DFT results

Compound & Symmetry & System & Theory & Remark & Result & observed \\
\hline
RbZnI3 & C2/m & - & EV93 & - & average electron effective mass 0.50 m0 & - \\
W3Mo5 & Pmm2 & - & r2SCAN & - & length of lattice vector a 3.155 Å; cell length b 4.467 Å; unit-cell edge length c 8.934 Å & - \\
(010) Pb$_2$SeTe surface & #12 & 17.8 Å film & HSE06 & - & computed smallest valence-to-conduction band gap at the same k-point 1.250 eV & bulk PbSe0.5Te0.5 (alloy, Fm-3m): band gap 0.3 eV (300 K, optical gap) \\
Au4Al & P213 & (001) surface, 10.4 Å film & PBEsol & - & γ$_{surf}$ 1.22 J m⁻² & - \\
Fe2P2O7 & C2/m & (010) surface, 4.0 Å film & PBEsol & - & ionization potential 4.88 eV & - \\
Pd$_3$Ge & #140 & neutral palladium vacancy defect (12-fold site), 32-atom cell, Ge-rich & PET-OMat-S (machine-learned potential) & - & E$_f$ 0.75 eV & - \\
CoPt$_5$Ni$_4$ & #123 & - & PBEsol & - & net magnetization 0.64 μB/atom & - \\
MgScGa & - & film with its surfaces parallel to the (110) planes, about 9 Å thick, with La for the outermost Sc & PBEsol & - & vacuum work function 3.13 eV & - \\
WCr3 & Fm-3m & (110) surface, 8.2 Å film & r2SCAN & - & vacuum work function 4.84 eV & - \\
Ta$_3$FeS$_6$ & #182 & ruthenium incorporated on the iron sublattice, 1 in 4 & PBEsol & - & length of lattice vector a 5.669 Å; unit-cell edge length c 11.53 Å; doped-site bond distance d$_{avg}$, averaged over the 6 nearest neighbours 2.356 Å; relative variation of the volume per atom 1.111 % & - \\
Y$_2$Ni$_3$InGe$_4$ & #115 & - & PET-OMat-S (machine-learned potential) & - & cell volume per atom 17.5 Å3/atom & - \\
3R-CuGaO$_2$ & - & phosphorus incorporated on the gallium sublattice, 14.3% P & r2SCAN & - & median of the optical transition energies 5.381 eV & - \\
SrY$_4$Rh$_5$ & #123 & - & MACE-MPA-0 (machine-learned potential) & - & formation energy from the elements -0.72 eV atom⁻¹ & - \\
(010) Mg$_2$Cd$_2$S$_3$Se surface & #8 & 8.2 Å film & LDA & - & CBM depth below vacuum 4.08 eV & - \\
In$_2$Al$_5$P$_4$Sb$_3$ & #8 & - & r2SCAN+D3(BJ)-ATM & - & formation energy from the elements -0.40 eV atom⁻¹ & - \\
Co5NiGa6 & Cmmm & (010) surface, 12.0 Å film & HSE06 & - & computed band gap E$_g$ 0.00 eV & - \\
(010) Bi$_2$InS$_4$I surface & #12 & 3.9 Å film & LDA & - & ionization potential 6.28 eV & - \\
FeCo6Ni2 & Immm & (010) surface, 11.0 Å film & EAM (force field) & - & γ$_{surf}$ 2.22 J m⁻² & - \\
Mg$_2$TiIr$_5$B$_2$ & #127 & platinum incorporated on the iridium sublattice (4-fold site), 1 in 20 & HSE06 & - & density of states within about 0.4 eV of the Fermi energy 0.153 states/eV per atom & - \\
TiCoNiAl & #216 & - & r2SCAN & - & length of lattice vector a 5.812 Å & - \\
CoAu3Ni3 & Imm2 & - & HSE06 & - & computed band gap E$_g$ 0.00 eV & - \\
HfTa5Mo4 & P4/mmm & (101) surface, 12.6 Å film & HSE06 & doubtful: it includes the strain energy of another functional's geometry & γ$_{surf}$ 2.99 J m⁻² & - \\
HfZr$_2$C$_3$ & - & film with its surfaces parallel to the (10$\bar{1}$0) planes, about 11 Å thick ({211} on the underlying cubic axes), with Ge for the outermost C & v2-sregTM & - & vacuum work function 4.72 eV & - \\
Ca$_2$Rh$_3$As & #166 & - & SG4 & - & density of states within about 0.4 eV of the Fermi energy 0.577 states/eV per atom & - \\